First-principles data

Task: estimate the r2SCAN+rVV10 result for Br2CaINa (space group C2/m).
Answer: calculated VBM–CBM gap 4.92 eV

Q: What does r2SCAN+D4 give for BiCdIO5 (space group Aem2)?
A: The calculated VBM–CBM gap is 0.00 eV.

Task: estimate the hybrid DFT (HSE06) result for As4CaMn5 (space group C2/m).
Answer: calculated VBM–CBM gap 0.69 eV

Q: What does hybrid DFT (HSE06) give for Be2O4Ti (space group P2_12_12)?
A: The calculated VBM–CBM gap is 4.52 eV.

Task: estimate the DFT (r2SCAN) result for C16Cs4Mg (space group P-3m1).
Answer: calculated VBM–CBM gap 0.00 eV

Experiment gives SrAlSiH (P3m1) an optical gap of 0.63 eV (at an unstated temperature, by optical absorption).
Q: What does r2SCAN+rVV10 give for SrAlSiH (space group P3m1)?
A: The calculated VBM–CBM gap is 0.86 eV.

Q: What does hybrid DFT (HSE06) give for BaPbO2 (space group C2/c)?
A: The calculated VBM–CBM gap is 2.57 eV.

Q: What does hybrid DFT (HSE06) give for CuLiLu2Te4 (space group P2_1/m)?
A: The calculated VBM–CBM gap is 1.34 eV.

Task: estimate the G0W0 with spin-orbit coupling result for Cl4InTl3 (space group R-3m).
Answer: calculated VBM–CBM gap 2.86 eV

Task: estimate the HSE06+D3 result for ZrICl (space group R3m).
Answer: calculated VBM–CBM gap 1.22 eV

Task: estimate the GW (G0W0@r2SCAN) result for AlN2Sc (space group P3m1) (start: r²SCAN).
Answer: calculated VBM–CBM gap 4.45 eV

Task: estimate the TASK result for O3SrTe (space group R3c).
Answer: calculated VBM–CBM gap 4.83 eV

Q: What does r2SCAN+rVV10 give for BrCl2GeK (space group Pnma)?
A: The calculated VBM–CBM gap is 3.42 eV.

Q: What does r2SCAN+rVV10 give for BCs3P2 (space group P2_1/c) (no spin)?
A: The calculated VBM–CBM gap is 2.09 eV.

Task: estimate the r2SCAN+rVV10 result for RaHfS3 (space group I4/mcm).
Answer: calculated VBM–CBM gap 1.34 eV

Task: estimate the hybrid DFT (HSE06) result for pyrite-type CdS2.
Answer: calculated VBM–CBM gap 2.19 eV

Q: What does DFT (PBEsol) give for GaGeIr2 (space group P2_1/m)?
A: The calculated VBM–CBM gap is 0.00 eV.

Q: What does hybrid DFT (HSE06) give for Ca2CdSb2 (space group Cmc2_1)?
A: The calculated VBM–CBM gap is 0.74 eV.

As measured, GeSe (Pnma) has a band gap of 1.08 eV (indirect).
Q: What does hybrid DFT (HSE06) give for α-GeSe?
A: The calculated VBM–CBM gap is 0.33 eV.

Task: estimate the hybrid DFT (HSE06) result for Cl6Cs2LiLu (space group Fm-3m).
Answer: calculated VBM–CBM gap 6.77 eV

Task: estimate the DD-r2SCANH with spin-orbit coupling result for KO4SrTa (space group I4mm).
Answer: calculated VBM–CBM gap 4.66 eV

Q: What does hybrid DFT (HSE06) give for Cs5SiP3 (space group Pnma)?
A: The calculated VBM–CBM gap is 1.50 eV.

Task: estimate the r2SCAN+D4 result for AlHO2 (space group R3m).
Answer: calculated VBM–CBM gap 6.78 eV

Q: What does r2SCAN+rVV10 give for LiV2O5F (space group Cm)?
A: The calculated VBM–CBM gap is 1.95 eV.

Q: What does hybrid DFT (HSE06) give for Cs2S2O5 (space group C2/c)?
A: The calculated VBM–CBM gap is 5.99 eV.

Q: What does r2SCAN+rVV10 give for GePdS (space group P2_13)?
A: The calculated VBM–CBM gap is 0.39 eV.

Q: What does hybrid DFT (HSE06) give for AgS2Sc (space group R-3m)?
A: The calculated VBM–CBM gap is 2.43 eV.

Task: estimate the hybrid DFT (HSE06) result for NOSe2Y3 (space group C2/m).
Answer: calculated VBM–CBM gap 3.04 eV

Q: What does hybrid DFT (HSE06) give for Ba3InSe4Cl (space group I4/mcm)?
A: The calculated VBM–CBM gap is 3.30 eV.

Q: What does r2SCAN+rVV10 give for RbHgCl (space group P4/nmm)?
A: The calculated VBM–CBM gap is 0.00 eV.

Q: What does hybrid DFT (HSE06) give for AsCuTe2 (space group R3m)?
A: The calculated VBM–CBM gap is 0.52 eV.

Task: estimate the r2SCAN+rVV10 result for Br2Pb2S (space group P-3m1).
Answer: calculated VBM–CBM gap 1.73 eV